Calculated properties

| Crystal | Space group | Case | Theory | Remark | Result | expt. |
|---|---|---|---|---|---|---|
| Bi3TaO7 | C2221 | neutral Ta vacancy, 44-atom cell | AM05 | - | net spin magnetization integrated over the cell 1 Bohr magnetons; largest local magnetic moment (spin contribution) 0.116 Bohr magnetons | - |
| copper metasilicate | Pmma, #51 | Ag_Cu, 1/8 substitution | r²SCANh | not the ground state; doubtful | theoretical widest band gap in the vicinity of the Fermi level 2.122 eV; theoretical electronic gap between occupied and empty levels 2.122 eV; net spin magnetization integrated over the cell 4 Bohr magnetons; largest local magnetic moment (spin contribution) 0.737 Bohr magnetons | undoped CuSiO3 (dehydrated dioptase, R-3): band gap = 3.52 eV (powder, 300 K, UV-VIS reflectance) |